| Crystal | Space group | Case | Method | Remark | Calculated E$_{gap}$ [eV] | experiment |
|---|---|---|---|---|---|---|
| zinc tin chloride (ZnSnCl$_{6}$) | R$\bar{3}$ | +1.5% (0001) biaxial strain | DSH | - | 4.09 | - |
| Ba$_{2}$GaSbO$_{6}$ | Fm$\bar{3}$m | - | HSE06 | - | 2.17 | - |
| calcium hafnium oxide (CaHfO$_{3}$) | R$\bar{3}$ | - | HSE06 | - | 6.78 | - |
| CsLaS2 | R-3m | +0.8% biaxial strain in the (11-20) plane | PBEsol | - | 2.33 | - |
| intermetallic Ir$_{7}$Hg | Fm$\bar{3}$m | - | LDA | - | 0.00 | - |
| VMo6Cr | Cmmm | - | PBEsol | - | 0.00 | - |
| Mg3In2O6 | R3m | - | GW (G0W0@HSE06) | - | 3.52 | - |
| NbIrCuAl5 | P3m1 | - | PBEsol | - | 0.00 | - |
| CO$_{2}$ | Pbcn | - | vdW-DF2 | - | 6.18 | - |
| VTaCTe$_{2}$ | P3m1 | at the lattice parameters of VTaCSe$_{2}$ | r2SCAN+D3(BJ) | - | 0.00 | - |
| intermetallic Pt$_{2}$Ni$_{2}$AgRu$_{3}$ | I4mm | - | HSE06 | - | 0.00 | - |
| MnRhCoSi | F-43m | -3% biaxial strain in the (001) plane | r2SCAN | - | 0.00 | - |
| K3Ca2F7 | I4/mmm | - | GW (G0W0@HSE06) | - | 10.31 | - |
| Zn3V2O8 | R-3m | - | HSE06 | - | 4.52 | Zn3V2O8 (Cmce): band gap 2.96 eV (powder, UV-vis absorption edge with integrating sphere) |
| intermetallic Rh$_{7}$Ag | Fm$\bar{3}$m | under biaxial strain of +2.4% in the (001) plane, other dimensions fixed | HSEsol | - | 0.00 | - |
| Al4N3Sb | P-4m2 | - | HSE06 | - | 0.00 | - |
| tungsten nitride (W$_{2}$N) | P4$_{2}$/mnm | at the lattice parameters of Ti$_{2}$N | PBEsol | - | 0.00 | - |
| LiMgLa$_{2}$Ru$_{2}$Si$_{4}$ | C222 | +1.5% (001) biaxial strain | PBEsol+DMFT | - | 0.00 | - |
| stannite Cu2HgSiTe4 | I-42m | at 1 GPa | r2SCAN0 | doubtful: the k-points may have missed a band edge, or a crossing of bands | 1.67 | - |
| silver selenide (Ag$_{2}$Se$_{3}$) | Immm | - | r2SCAN | - | 0.00 | - |
| Fe6Co2MnNi | P4mm | - | PBEsol | - | 0.00 | - |
| Pb$_{2}$CN$_{2}$Cl$_{2}$ | C2/m | - | HSE06 | - | 3.28 | - |
| C$_{4}$H$_{4}$N$_{2}$O$_{3}$ | P$\bar{1}$ | pressure: 6 GPa | DD-r2SCANH | - | 4.57 | - |
| BP | P6$_{3}$/mmc | +0.75% (0001) biaxial strain | B1WC | - | 1.35 | unstrained BP (adamantine, F-43m): band gap 2.0 eV (300 K) |